DFT-LDA run on Sb₃InSe₂S₂Te₂ [Cm], at the lattice parameters of Sb₃GaSe₂S₂Te₂ finished: theoretical smallest direct gap = 0.482 eV
HISS run on SbNS₂Cl₆ [Immm], at 0.5 GPa finished: theoretical smallest direct gap = 3.465 eV
DFT-LDA run on WMo₃Se₄Te₄ [P3m1], shear strain of +3.38% between the [11̄00] and [112̄0] directions finished: theoretical smallest direct gap = 0.534 eV
r²SCANh+SOC run on Zn₂Y₂Cu₂As₃P [Cm], under biaxial strain of -1% in the (001) plane finished: theoretical smallest direct gap = 0.404 eV, strain energy = 1.644 meV atom⁻¹, mean in-plane stress σ∥ (positive = tensile) = -1.398 GPa
evGW@r²SCAN run on Ba₃Sc₂Cu₂O₅S₂ [I4/mmm], -1.5% uniaxial strain parallel to [001] finished: theoretical smallest direct gap = 3.183 eV [experiment: unstrained Ba3Sc2Cu2O5S2 (I4/mmm): band gap 3.24 eV (powder, diffuse reflectance)]
DFT-LDA run on chalcopyrite CuAlSe2 [I-42d] finished: theoretical smallest direct gap = 1.190 eV [experiment: band gap 2.67 eV (295 K)]
HSE06 hybrid DFT run on sphalerite-type CdTe, +1.6% uniaxial deformation along [110], cell otherwise fixed finished: theoretical smallest direct gap = 1.417 eV, strain energy = 1.747 meV atom⁻¹, uniaxial normal stress (compression negative) = 0.981 GPa [experiment: unstrained CdTe (zincblende, F-43m): band gap 1.4 eV]
DFT (PBEsol) run on RbLiZnS₂ [I4̄m2] finished: theoretical smallest direct gap = 2.541 eV
r2SCAN meta-GGA run on SrMg₅Bi₄ [P3̄m1] finished: theoretical smallest direct gap = 0.676 eV
PBEsol+SOC run on cubic BAs [F-43m], +1.12% shear strain between [110] and [001] finished: theoretical smallest direct gap = 2.985 eV [experiment: unstrained BAs (F-43m): smallest direct gap 4.12 eV (298 K, ellipsometry)]
DD-r²SCANH run on VF₅ [Cc], at 0.5 GPa finished: theoretical smallest direct gap = 8.275 eV
r2SCAN meta-GGA run on Cs₅H₃F₂ [C2/m], under biaxial strain of -1.2% in the (001) plane finished: theoretical smallest direct gap = 3.246 eV
DFT-LDA run on MgAcGeBr [R3̄m], at 0.5 GPa finished: theoretical smallest direct gap = 0.946 eV
r2SCAN meta-GGA run on beta-SiC, +1.5% biaxial strain parallel to (110), zero out-of-plane strain finished: theoretical smallest direct gap = 4.859 eV [experiment: unstrained SiC (cubic, F-43m): smallest direct gap 6.0 eV (300 K)]
DFT (PBEsol) run on Mg₂CdHgZnS₅ [Cm] finished: theoretical smallest direct gap = 1.454 eV
r2SCAN meta-GGA run on RbN₃ [P4/mmm], at the lattice parameters of CsN₃ finished: theoretical smallest direct gap = 4.177 eV
DD-PBE0 run on 2H-YCuO2 [P63/mmc], -1% biaxial strain in the (0001) plane finished: theoretical smallest direct gap = 4.496 eV
HSE06 hybrid DFT run on MgGa₂HfO₆ [R3] finished: theoretical smallest direct gap = 5.479 eV
TASK run on Cs₃Ag₂Br [P4/mmm] finished: theoretical smallest direct gap = 2.171 eV
N12-SX run on ordered Mg₀.₇₅Zn₀.₂₅O [Pm3̄m], under biaxial strain of +1% in the (001) plane finished: theoretical smallest direct gap = 5.403 eV
MN15 run on PbCO₂Cl [C2/m], under biaxial strain of +1% in the (010) plane finished: theoretical smallest direct gap = 6.225 eV
GW (G₀W₀@PBEsol) run on δ-GaSe, +2% uniaxial deformation along [112̄0], cell otherwise fixed finished: theoretical smallest direct gap = 1.653 eV [experiment: GaSe (P63mc): band gap 2.3 eV (film, 3 layers, 77 K, scanning tunnelling spectroscopy)]
DFT-LDA run on scheelite LuNbO4 [I41/a] finished: theoretical smallest direct gap = 3.867 eV
DFT (PBEsol) run on Cd₂Zn₃S₂Se₃ [Imm2], under biaxial strain of +1% in the (001) plane finished: theoretical smallest direct gap = 0.935 eV